First-principles data

HfSnO₄ (space group R3̄m) was studied in vdW-DF-cx, where its theoretical smallest direct gap equals 2.841 eV.
Within GW (G0W0 from PBE), ordered Mg₀.₅Zn₀.₅O (space group R3̄m) is found to have a theoretical smallest direct gap of 4.939 eV. Experimentally, Mg0.5Zn0.5O (alloy, P63mc) has a band gap of 4.5 eV (film).
Within HSE06@PBE, ordered Ga₀.₅Al₀.₅As (space group Cm) is found to have a theoretical smallest direct gap of 1.694 eV.
Sr₂ZrSnO₆ (space group P4/mmm) was studied in hybrid DFT (HSE06), where its theoretical smallest direct gap equals 4.441 eV.
Within HSE06@PBE, Ba₄PdO₆ (space group R3̄c) (+0.8% biaxial strain in the (10-10) plane) is found to have a theoretical smallest direct gap of 2.891 eV.
barium zirconium sulfide (BaZrS₃) (space group P3m1) was studied in HSE06@PBE, where its theoretical smallest direct gap equals 2.538 eV. When BaZrS3 (Pnma) is measured, the band gap is 1.92 eV (single crystal, 295 K, band-to-band photoluminescence).
Within HSE06@PBE, Sr₂LaTaO₆ (space group Pmm2) is found to have a theoretical smallest direct gap of 4.233 eV.
Within HSE06@PBE, Ba₂PCl (space group R3̄m) (+4.5% uniaxial strain along [1-100], other dimensions held) is found to have a theoretical smallest direct gap of 1.729 eV.
ScInAlN3 (space group P3m1) (+1% biaxial strain in the (0001) plane, other dimensions held) was studied in r2SCANh, where its theoretical smallest direct gap equals 3.514 eV.
YScGaN₃ (space group P3m1) (on the lattice of YScInN3) was studied in HSE03, where its theoretical smallest direct gap equals 2.778 eV.
Within hybrid DFT (HSE06), Al₃PAs₂ (space group Imm2) (remark: doubtful: the step to a band edge, which was taken from another method's bands, may not hold here) is found to have a theoretical smallest direct gap of 2.318 eV.
ordered Zn₂Ge₀.₅Si₀.₅O₄ (space group I4̄) (-1% uniaxial strain along [110]) was studied in HSE03, where its theoretical smallest direct gap equals 3.926 eV.
Within DFT-LDA, SiSn (space group F-43m) is found to have a theoretical smallest direct gap of 0.408 eV.
ordered Sn₀.₂Si₀.₈ (space group Cm) (+1% biaxial strain in the (010) plane, other dimensions held) was studied in HSE06@PBE, where its theoretical smallest direct gap equals 1.044 eV.
Within hybrid DFT (HSE06), monoclinic copper germanium sulfide (space group Cc) is found to have a theoretical smallest direct gap of 1.208 eV. Measurements on it find a band gap of 1.59 eV (exciton photoluminescence).
Within HSE06@PBE, ordered W₀.₇₅Mo₀.₂₅S₀.₅Se₁.₅ (space group P3m1) (-1% uniaxial strain along [1-100]) is found to have a theoretical smallest direct gap of 1.741 eV.
Within DFT (PBEsol), ordered NaTa₀.₅Nb₀.₅O₃ (space group R3̄) is found to have a theoretical smallest direct gap of 2.343 eV.
ordered Hf₀.₅Zr₀.₅O₂ (space group Pc) (at 7.5 GPa) was studied in hybrid DFT (HSE06), where its theoretical smallest direct gap equals 5.886 eV.
Within hybrid DFT (HSE06), SnPtSe₄ (space group P2/c) (-2.4% uniaxial strain along [010]) is found to have a theoretical smallest direct gap of 0.687 eV.
Hg3Zn5S8 (space group P3m1) (+3% biaxial strain in the (0001) plane) was studied in DFT (PBE), where its theoretical smallest direct gap equals 0.527 eV.
Within GW (G0W0 from PBE), ordered Zr₀.₅Ti₀.₅O₂ (space group I4̄m2) (+4.5% biaxial strain in the (001) plane) is found to have a theoretical smallest direct gap of 3.768 eV. When unstrained Zr0.5Ti0.5O2 (alloy, Pbcn) is measured, the band gap is 3.65 eV (diffuse reflectance at room temperature).
Within HSE06@PBE, hexagonal molybdenum ditelluride is found to have a theoretical smallest direct gap of 1.382 eV. Experiment gives it a smallest direct gap of 1.06 eV (spectroscopic ellipsometry).
chalcopyrite magnesium silicon arsenide was studied in HSE06@PBE, where its theoretical smallest direct gap equals 1.847 eV. In the lab, it shows a band gap of 1.83 eV.
Na₃SbO₃ (space group I4̄3m) was studied in HSE06@PBE, where its theoretical smallest direct gap equals 4.100 eV.
ordered W₀.₅Mo₀.₅Te₂ (space group P3̄m1) was studied in HSE06@PBE, where its theoretical smallest direct gap equals 1.451 eV.
Within DFT (PBE), Ca₂OsH₆ (space group Fm3̄m) is found to have a theoretical smallest direct gap of 2.694 eV.
ordered ZnS₀.₈Te₀.₂ (space group I4̄m2) (+1.5% biaxial strain in the (001) plane) was studied in DFT (PBEsol), where its theoretical smallest direct gap equals 1.196 eV.
Within TPSS, Hf2ZrO6 (space group P-3m1) (at 15 GPa) is found to have a theoretical smallest direct gap of 3.966 eV.
ordered In₀.₅Al₀.₅As₀.₅Sb₀.₅ (space group Pmm2) was studied in HSE06@PBE, where its theoretical smallest direct gap equals 0.739 eV.
A 2D form of copper iodide (CuI) (+1.5% uniaxial strain in its plane, at right angles to a shortest lattice vector) was studied in HSEsol, where its theoretical smallest direct gap equals 3.376 eV.
CuAu-ordered Ga2AsP (space group P-4m2) was studied in DFT (PBEsol), where its theoretical smallest direct gap equals 0.968 eV. Experiment gives GaP0.5As0.5 (alloy, F-43m) a smallest direct gap of 2.04 eV (polycrystal, 1e+17 carriers per cm³, 300 K, electroreflectance).
Within PBE0, copper indium diselenide (CuInSe₂) (space group P4̄m2) (remark: doubtful: differences from other cells or methods may come from unequal k-meshes, smearings or other settings) is found to have a theoretical smallest direct gap of 1.337 eV. Experiment gives CuInSe2 (chalcopyrite, I-42d) a band gap of 0.98 eV.